{"formula": "calcium oxide CaO₂", "sg": "No. 15", "xc": "HSE06", "computed VBM–CBM gap [eV]": 5.30}
{"formula": "normal spinel MgIn₂S₄", "xc": "DD-RSH-CAM with spin-orbit coupling", "computed VBM–CBM gap [eV]": 3.32}
{"formula": "Sr₂Pb₂GdCu₃O₈", "sg": "No. 123", "xc": "r2SCAN", "volume [Å3/atom]": 14.4}
{"formula": "(121)-oriented perovskite NdCrO₃ surface", "xc": "r2SCAN+U+rVV10", "remark": "4f levels left out", "χ (semilocal DFT) [eV]": 2.76, "semilocal ionisation potential IP = E_vac − E_V [eV]": 5.72}
{"formula": "ZrNbO4F", "sg": "P2221", "xc": "r2SCAN+rVV10", "total magnetic moment per atom [μ_B/atom]": 0.00}
{"formula": "intermetallic HgPb₂₆", "sg": "No. 225", "xc": "r2SCAN", "G-modulus [GPa]": 10, "tensile modulus [GPa]": 29}
{"formula": "hafnium silicide Hf₅Si₄", "sg": "No. 92", "case": "interstitial helium atom (Heᵢ)", "xc": "r2SCAN", "binding energy of a single interstitial He atom [eV]": -2.55, "effective volume of one added helium atom [Å³]": 5.4, "ΔM_tot of the cell on adding one He atom [μB]": 0.00}
{"formula": "(231)-oriented intermetallic W₄Mo surface", "sg": "No. 87", "xc": "r2SCAN", "surface energy σ [J/m²]": 3.76}
{"formula": "Ti₃GaC₂ MAX phase", "xc": "r2SCAN", "degree of elongation of the equilibrium particle shape": 1.14, "flatness of the equilibrium crystal shape": 1, "area fraction of the dominant facet family in the Wulff shape [%]": 43.6, "average surface energy of the equilibrium crystal shape [J/m²]": 2.27, "energy of formation of a 5 nm nanocrystal [eV per atom]": -0.693, "equilibrium morphology sphericity": 0.91}
{"formula": "Ca2NdNbO6", "sg": "Pc", "xc": "HSE06", "remark": "4f levels left out", "computed direct band gap [eV]": 5.38, "bandgap calculated with spin–orbit coupling (SOC) [eV]": 5.25}
{"formula": "magnesium chromium oxide MgCr₂O₄", "sg": "No. 227", "xc": "HSE06", "computed VBM–CBM gap [eV]": 4.77, "measured": "MgCr2O4 (Fd-3m): band gap = 3.47 eV (nanostructure, UV-vis absorbance)"}
{"formula": "intermetallic Mg₃NiRh₂", "sg": "No. 65", "xc": "r2SCAN", "volume [Å3/atom]": 14.4}